Crystal  Space group  Theory  Remark  Result  observed
cubic VPd3  Pm-3m  r2SCAN  -  average volume per atom 14.6 Å^3/atom  VPd3 (I4/mmm): volume = 14.34 Å³/atom (diffraction)
tetragonal UMn4Al8  I4/mmm  r2SCAN  -  magnetic moment 0.62 Bohr magnetons per atom  -
tetragonal Tl2CdGeS4  I-42m  r2SCAN+rVV10  -  average volume per atom 24.4 Å^3/atom  -
orthorhombic Sr3Sc2O5Cl2  Cmmm  HSE06  -  calculated band gap 5.36 eV  -
orthorhombic Rb2Ba(O2)2  Fddd  r2SCAN  -  average volume per atom 23.7 Å^3/atom  -
Cs2AgCuCl6  Fm-3m  r2SCAN+rVV10  -  formation energy -1.44 eV/atom  -
cubic K2NiPdF6  Fm-3m  r2SCAN+U  -  average volume per atom 14.2 Å^3/atom  -
cubic K3CeF6  Fm-3m  r2SCAN+U  -  formation energy -3.43 eV/atom  -
trigonal Zn3In2S6  P3m1  PBE  -  magnetic moment 0.00 Bohr magnetons per atom  -
LaAlCl  P-3m1  r2SCAN+rVV10  -  average volume per atom 28.1 Å^3/atom  -
orthorhombic PrMgNi4H4  Pmn2_1  r2SCAN  4f moments left out  magnetic moment 0.00 Bohr magnetons per atom  -
rhombohedral Mn3Fe2F12  R-3  r2SCAN+U  -  ρ 3.86 g/cm^3; formation energy with respect to competing phases 47 meV per atom  -
monoclinic BaBe(PO4)F  Cc  DD-r2SCANH with spin-orbit coupling  -  excess of the smallest direct bandgap over the fundamental bandgap at the DD-r2SCANH level 0.25 eV  -
Li2ZrF6  P-31m  r2SCAN+rVV10, fully quasi-harmonic  -  mean linear thermal expansion coefficient at 300 K within the full quasi-harmonic approximation (r2SCAN) 22.8 ppm/K  -
orthorhombic LuNi2IrB2  Cmmm  r2SCAN  -  formation energy -0.62 eV/atom  -
Na9(N3)I8  Immm  PBE  -  average volume per atom 31.4 Å^3/atom  -
rock-salt CsBr  Fm-3m  r2SCAN  -  magnetic moment 0.00 Bohr magnetons per atom  -
tetragonal KB5C  P4mm  r2SCAN  -  formation energy -0.20 eV/atom  -
tetragonal ordered K0.2Li0.8I  I-4  r2SCAN  -  average volume per atom 37.2 Å^3/atom  -
rhombohedral KAgNb2O6  R3m  r2SCAN  -  magnetic moment 0.00 Bohr magnetons per atom  -
monoclinic Al2B2P2O11  C2  r2SCAN  -  optical dielectric constant calculated with r2SCAN 1.92  -
hexagonal Ba3Hf3O6(BO3)2  P-62m  r2SCAN  -  formation energy -3.41 eV/atom  -
monoclinic TaSe2Cl2  C2/m  r2SCAN+rVV10  -  magnetic moment 0.00 Bohr magnetons per atom  -
Ruddlesden-Popper Sr2HfO4  I4/mmm  r2SCAN+rVV10  -  ρ 6.57 g/cm^3; formation energy with respect to competing phases 29 meV per atom; cohesive energy 6.63 eV/atom  -